Simulation summary

PBE run on AgSbCl6 (space group R-3, #148) finished: mean atomic volume = 27.9 Å³ per atom
PBE run on trithallium lead pentabromide (space group I4/mcm, #140) finished: mean atomic volume = 36.9 Å³ per atom; vs measured: Tl3PbBr5 (P212121): volume 33.08 Å³/atom (diffraction)
r2SCAN+rVV10 run on K2Nb3Tc3Te6 (space group P-6) finished: mean atomic volume = 26.6 Å³ per atom
r²SCAN run on Pd2PbSn3 (space group Fmm2, #42) finished: mean atomic volume = 21.8 Å³ per atom
r2SCAN+rVV10 run on Co3Ni2Rh (space group C2/m) finished: mean atomic volume = 11.2 Å³ per atom
HSE06 run on tantalum oxynitride (space group Pnma, #62) finished: mean atomic volume = 9.4 Å³ per atom; vs measured: TaON (P21/c): volume 10.66 Å³/atom (diffraction)
r2SCAN+U run on Sr2NiF7 (space group C2/m, #12) finished: mean atomic volume = 15.3 Å³ per atom
r²SCAN run on K2Sb2Si5O16 (space group P1) finished: mean atomic volume = 10.5 Å³ per atom
PBE run on potassium thiogallate (space group C2, #5), spin-paired calculation finished: mean atomic volume = 26.7 Å³ per atom
r2SCAN+U run on LiVO2F2 (space group P2/c, #13) finished: mean atomic volume = 10.6 Å³ per atom
PBE run on LiBeN (space group P4/nmm) finished: mean atomic volume = 7.3 Å³ per atom; vs measured: LiBeN (P21/c): volume 8.58 Å³/atom (diffraction)
HSE06 run on Li2CaSiO4 (space group I-42m) finished: mean atomic volume = 10.3 Å³ per atom; vs measured: volume 10.33 Å³/atom (diffraction)
r2SCAN+rVV10 run on Ba8SiAs4Te4 (space group F-43m, #216) finished: mean atomic volume = 38.3 Å³ per atom
r2SCAN+U run on FeCr(BO3)2 (space group R-3, #148) finished: mean atomic volume = 8.8 Å³ per atom
r²SCAN run on potassium niobium oxide (space group P63/mmc, #194) finished: mean atomic volume = 14.3 Å³ per atom; vs measured: KNbO3 (P4mm): volume 12.98 Å³/atom (diffraction)
r²SCAN run on Ag5PS4Cl2 (space group Amm2) finished: mean atomic volume = 21.6 Å³ per atom; vs measured: volume 21.53 Å³/atom (diffraction)